Computed values

Task: estimate the PET-MAD-S 1.6 (machine-learned potential) result for Ru₂Ni₃Al₃Si₂ in Amm2.
Answer: V/N 12.0 Å³/atom

Task: estimate the HSE12s result for FePt₃ in I4/mmm (+1.5% isotropic strain within the (001) plane) (remark: doubtful).
Answer: V/N 14.9 Å³/atom
When unstrained FePt3 (Pm-3m) is measured, the volume is 14.42 Å³/atom (diffraction).

Task: estimate the HSE06 result for CaCuSbTe₃ in P2₁/m.
Answer: V/N 29.5 Å³/atom

Q: What does HSE06 give for CdMn₂O₄ in Imma?
A: The V/N is 11.9 Å³/atom.

Task: estimate the r2SCAN+rVV10 result for HfFePd₆ in P4/mmm (-1.6% isotropic strain within the (001) plane).
Answer: V/N 14.7 Å³/atom

Q: What does PBEsol give for Ti2FeAuCo2Al2 in P-4m2 (-1.5% biaxial strain in the (001) plane)?
A: The V/N is 12.8 Å³/atom.

Task: estimate the PET-MAD-S 1.6 (machine-learned potential) result for PbSr₂RhO₅ in Immm.
Answer: V/N 14.7 Å³/atom

Q: What does HSE06 give for In₄AlP₄As in R3m (+2% isotropic strain within the (112̄0) plane)?
A: The V/N is 25.8 Å³/atom.